DFT results

HSE06+D3 run on GaCl2 (space group Pnna) finished: magnetization M = 0.00 μ_B/atom
AMSET without the carriers' screening of phonons (r2SCAN's bands fitted to HSE06's, with spin-orbit coupling) run on Sr3Ga2P4 (space group C2/c), temperature: 600, bands: hse06, carriers: electrons, doping: 19 finished: μn at 600 K from AMSET = 11 cm² V⁻¹ s⁻¹, second-best-axis μn at 600 K computed with AMSET = 8 cm² V⁻¹ s⁻¹, fraction of electron scattering due to polar phonons in the pure crystal at 600 K = 98 %, inverse electron lifetime due to polar phonons in the impurity-free crystal at 600 K = 201.1 per ps, electron mobility at n = 10¹⁹ cm⁻³ and 600 K (AMSET) = 10 cm² V⁻¹ s⁻¹, σ (AMSET, ne = 10¹⁹ cm⁻³, T = 600 K) = 16 S/cm
r2SCAN+rVV10 run on RuAuBe2(210) surface (space group Fm-3m) finished: vacuum work function = 4.73 eV
r2SCAN+rVV10 run on Bi12SiO20 (space group I23) finished: magnetization M = 0.00 μ_B/atom
r²SCAN run on LuNbN2 (space group Pnma) finished: formation energy from the elements = -1.62 eV atom⁻¹
r²SCAN run on Cs3Ta(O2)4 (space group I-42m) finished: volume per atom = 19.1 Å^3/atom
HSE06 run on AgHg2AlSe4 (space group I-4) finished: volume per atom = 27.0 Å^3/atom
vdW-DF-cx run on C14 Laves phase Li2Ca (space group P63/mmc) finished: formation energy from the elements = -0.02 eV atom⁻¹; vs lab value: formation enthalpy -8.701 kJ/mol, or -0.03006 eV/atom (solution calorimetry in liquid Sn)
r2SCAN with the gap of G₀W₀@r2SCAN, with independent particles run on bixbyite Lu2O3, gap: G0W0 finished: largest principal refractive index in the long-wavelength limit = 1.90, WDD single-effective-oscillator energy Eo = 11.5 eV
r²SCAN run on ZrTa5C6 (space group C2/m) finished: formation energy from the elements = -0.76 eV atom⁻¹
HSE06 run on r-BS (space group R-3m) finished: calculated direct band gap = 4.27 eV
r²SCAN run on Y5Pd2Al3 (space group Cmcm) finished: crystal density = 5.07 g/cm3, energy relative to the most stable decomposition products = 62 meV atom⁻¹, cohesive energy (E_coh) = 4.56 eV atom⁻¹, electronic DOS g(EF) = 0.65 per eV per atom